* Ac4N2O2BrCl in Cm: DFT (LDA) (remark: doubtful: it includes the strain energy of another functional's geometry) enthalpy of mixing ΔH<sub>mix</sub> from the P3m1 end members Ac<sub>2</sub>NOCl and Ac<sub>2</sub>NOBr 4.204 meV per atom
* RbRhTe<sub>2</sub> in R-3m, rhombohedral: SevenNet-0 (machine-learned potential) incompressibility 40 GPa
* 2H-CrS2 in P63/mmc: rVV10 volume per atom 16.8 Å^3/atom
* AgCuSn in I4mm: LDA (VWN) DOS within ~0.2 eV of E<sub>F</sub> 0.281 states/eV per atom
* TaNb2W3 in Amm2: DFT-HSE06 (remark: without LO-TO splitting) highest Γ-point phonon frequency 246 cm^-1
* Ge<sub>7</sub>Si<sub>3</sub> in Imm2, orthorhombic: PET-MAD-S 1.6 (machine-learned potential) volume per atom 22.0 Å^3/atom
* Hf<sub>2</sub>TiGeC<sub>4</sub> in P3m1, trigonal: DD-RSH-CAM theoretical band-gap energy 1.57 eV
* YRh<sub>2</sub>Ga<sub>2</sub> in Fmmm, orthorhombic: vdW-DF2 volume per atom 19.4 Å^3/atom
* YTaAs in I4/mmm: LAK (remark: doubtful) DOS within ~0.4 eV of E<sub>F</sub> 0.516 states/eV per atom
* TaTiSn2C4 in P3m1: DFT-r2SCAN calculated density 7.186 g cm⁻³, average distance from each atom to its closest neighbor 2.090 Å, cell length a 3.467 Å, unit-cell edge length c 11.41 Å, mean distance between the tantalum site and the 4 closest atoms 2.094 Å
* Ge5SSeTe3 in Cm, #8, +2% biaxial strain in the (001) plane: r2SCAN-L energy relative to the unstrained structure 5.948 meV per atom, half-trace of the in-plane stress tensor (compression negative) 1.013 GPa
* Rb<sub>2</sub>TaNbO<sub>6</sub> in Cm, monoclinic, in the K<sub>2</sub>TaNbO<sub>6</sub> lattice: DFT-HSE06 theoretical band-gap energy 3.30 eV
* Mg2Cd2HgTe5 in R3m, -3.6% biaxial strain in the (0001) plane, other dimensions held: DFT-PBEsol (remark: without LO-TO splitting) highest Γ-point phonon frequency 297 cm^-1
* GePb<sub>2</sub>Si<sub>2</sub>C<sub>4</sub>Sn in P1, triclinic, +1% [001] uniaxial strain, lateral dimensions fixed: DFT-PBEsol softest optical mode frequency at q = 0 (negative if unstable) 83.99 cm^-1
* AuAl<sub>6</sub>Si<sub>2</sub> in P-62m, hexagonal: DFT-PBEsol formation energy per atom -0.07 eV/atom
* BeSiAs<sub>2</sub> in Pna2<sub>1</sub>, orthorhombic: DFT-PBEsol (remark: without LO-TO splitting) highest Γ-point phonon frequency 541 cm^-1
* V<sub>3</sub>S<sub>2</sub> in I4/mmm, tetragonal, at a pressure of 6 GPa: r2SCAN+D3(BJ) cell length a 3.047 Å, unit-cell edge length c 14.30 Å, calculated density 5.428 g cm⁻³, average distance from each atom to its closest neighbor 2.362 Å, shortest center-to-vertex distance in the S coordination polyhedron 2.349 Å, maximum first-shell bond length around sulfur 2.412 Å
* Cd<sub>2</sub>Si<sub>2</sub>P<sub>3</sub>As in C2, monoclinic: DFT (LDA) theoretical E<sub>g</sub> (direct) 1.137 eV
* Mo3Rh in Pm-3n: DFT-PBEsol incompressibility 286 GPa
* Rb2SrCd2S4 in C2/m, -2% biaxial strain in the (001) plane: PET-OMAD-S (machine-learned potential) energy relative to the unstrained structure 4.615 meV per atom, half-trace of the in-plane stress tensor (compression negative) -1.368 GPa
* Mg<sub>3</sub>ZnTi<sub>2</sub>O<sub>8</sub> in R-3m, rhombohedral: HLE17 hole eff. mass (directional harmonic avg.) 1.788 mₑ
* Sr<sub>2</sub>LaTaSe<sub>6</sub> in R-3, rhombohedral: DFT-r2SCAN softest optical mode frequency at q = 0 (negative if unstable) 38.51 cm^-1
* K<sub>3</sub>Ag<sub>3</sub>BiP in R3m, rhombohedral: DFT (LDA) theoretical band-gap energy 1.06 eV
* Rh4NiAu in P4/mmm: DFT-r2SCAN softest optical mode frequency at q = 0 (negative if unstable) 74.46 cm^-1
* monoclinic BaCO<sub>3</sub>: DFT-r2SCAN mean clamped-ion dielectric constant 2.668, polarization-averaged long-wavelength refractive index 1.633; vs experiment: BaCO3 (witherite, Pnma): refractive index = 1.6 (powder, pigment, direction-averaged)
* ZrNbGe2O8 in Immm, at 5 GPa: DFT-r2SCAN cell length a 5.946 Å, cell length b 6.547 Å, unit-cell edge length c 6.556 Å, calculated density 5.952 g cm⁻³, average distance from each atom to its closest neighbor 1.915 Å, mean distance between the niobium site and the 6 closest atoms 2.023 Å
* Rb<sub>4</sub>CdP<sub>2</sub> in R-3m, rhombohedral: SevenNet-0 (machine-learned potential) elastic stiffness constant C<sub>44</sub> 6.08 GPa, Poisson's ratio (Hill) 0.296, longitudinal sound speed in the polycrystalline material 2.729 km s⁻¹, transverse elastic wave velocity in the polycrystal 1.469 km s⁻¹, Debye temperature from elastic constants 140.1 K
* YIn<sub>2</sub>BiSeS<sub>3</sub> in Pm, monoclinic: DFT-r2SCAN (remark: without LO-TO splitting) highest Γ-point phonon frequency 252 cm^-1
* Au2TeS in Cmc21: DFT-PBEsol cell length a 3.865 Å, unit-cell edge length c 8.062 Å, calculated density 9.698 g cm⁻³, average distance from each atom to its closest neighbor 2.506 Å, average nearest-neighbor distance around S (CN = 4) 2.559 Å
* C15 NbCr2 in Fd-3m: HISS+SOC volume per atom 13.4 Å^3/atom; vs experiment: volume = 14.13 Å³/atom (diffraction)
* BaPd<sub>2</sub>Sn in R-3m, rhombohedral: DFT-PBEsol softest optical mode frequency at q = 0 (negative if unstable) 54.90 cm^-1
* ScHf<sub>3</sub>N<sub>4</sub> in Cmmm, orthorhombic: DFT-PBEsol calculated density 11.68 g cm⁻³, average distance from each atom to its closest neighbor 2.242 Å, cell length a 6.355 Å, cell length b 8.969 Å, unit-cell edge length c 3.175 Å, mean distance between the hafnium site and the 6 closest atoms 2.244 Å